Simulation summary

Measurements on CuInS2 (I-42d) find a formation enthalpy of -222 kJ/mol (give or take 0.034, from 902 to 1,110 K, by Knudsen-cell mass spectrometry). We ran DFT (r2SCAN) on CuAu-ordered CuInS2 and found that its formation energy per atom is -0.64 eV atom⁻¹.
When Er4Pd7Ga6 (Im-3m) is calculated with DFT (r2SCAN), the formation energy per atom is -0.90 eV atom⁻¹.
We ran DFT (r2SCAN) on MgTi(BO3)2 (R-3) and found that its formation energy per atom is -2.92 eV atom⁻¹.
When BaNiO3 (P63cm) is calculated with DFT (r2SCAN), the formation energy per atom is -1.96 eV atom⁻¹.
We ran r2SCAN+rVV10 on Mo2SBr2 (Cmcm) and found that its formation energy per atom is -0.82 eV atom⁻¹.
We ran DFT (r2SCAN) on LiNi6Si4 (P-6m2) and found that its formation energy per atom is -0.49 eV atom⁻¹.
We ran DFT (r2SCAN) on Bi7O5F11 (C2) and found that its formation energy per atom is -2.20 eV atom⁻¹.
We ran r2SCAN+rVV10 on Ag2Cl3 (R-3c) and found that its formation energy per atom is -0.62 eV atom⁻¹.
When AlHf4N3 (P63/mmc) is calculated with DFT (PBEsol), the formation energy per atom is -1.53 eV atom⁻¹.
When RuTe2 (Pa-3) is measured, the formation enthalpy is -121.1 kJ/mol (powder, 298.15 K, Knudsen effusion mass spectrometry at 860-1030 K). We ran DFT (r2SCAN) on RuTe2 (Pa-3) and found that its formation energy per atom is -0.39 eV atom⁻¹.
We ran hybrid DFT (HSE06) on telluronevskite (Bi3TeSe2) (P-3m1) and found that its formation energy per atom is -0.28 eV atom⁻¹.
When Y6CN2 (C2/m) is calculated with DFT (r2SCAN), the formation energy per atom is -0.97 eV atom⁻¹.
When NaLaTa2O7 (I-4m2) is calculated with hybrid DFT (HSE06), the formation energy per atom is -3.03 eV atom⁻¹.
When Heusler ScPd2Sn is calculated with DFT (r2SCAN), the formation energy per atom is -0.88 eV atom⁻¹.
We ran DFT (r2SCAN) on BaCu2As2 (I4/mmm) and found that its formation energy per atom is -0.61 eV atom⁻¹.
When Pt4Si (P4/nmm) is calculated with DFT (r2SCAN), the formation energy per atom is -0.48 eV atom⁻¹.
Experiment gives Ag2Se (P212121) a formation enthalpy of -42.73 kJ/mol (α (naumannite), solid-state EMF cell). We ran DFT (r2SCAN) on Ag2Se (P212121) and found that its formation energy per atom is -0.13 eV atom⁻¹.
When RbMn2Te4 (P2/m) is calculated with DFT (r2SCAN), the formation energy per atom is -0.61 eV atom⁻¹.
We ran r2SCAN+rVV10 on MgCd4Te5 (I-4m2) and found that its formation energy per atom is -0.62 eV atom⁻¹.
When Zr5NbC6 (C2/m) is calculated with DFT (r2SCAN), the formation energy per atom is -0.96 eV atom⁻¹.
We ran r2SCAN+rVV10 on chalcopyrite CuAlSe2 and found that its formation energy per atom is -0.74 eV atom⁻¹.
We ran r2SCAN+rVV10 on CaAg6Ge2 (P4/mmm) and found that its formation energy per atom is -0.15 eV atom⁻¹.
When Cu3TeSe4 (Cmmm) is calculated with r2SCAN+rVV10, the formation energy per atom is -0.02 eV atom⁻¹.
We ran DFT (r2SCAN) on Nb2Se2S (P21/m) and found that its formation energy per atom is -1.09 eV atom⁻¹.